First-principles data

1. CuBiW₂O₈ (space group P1, no. 1), -0.5% biaxial strain in the (001) plane: r²SCAN (remark: without LO-TO splitting) top zone-centre optical mode 892 1/cm
2. Pt₂CuAl (space group Cmmm, no. 65): GGA-PBEsol K_0 219 GPa
3. ScZrRuPt (space group I4̄m2, no. 119): N12 average volume per atom 17.1 Å³ per atom
4. Rb₂SeCl₆ (space group Fm3̄m, no. 225): r²SCAN average volume per atom 28.3 Å³ per atom [measured: volume 27.59 Å³/atom (diffraction)]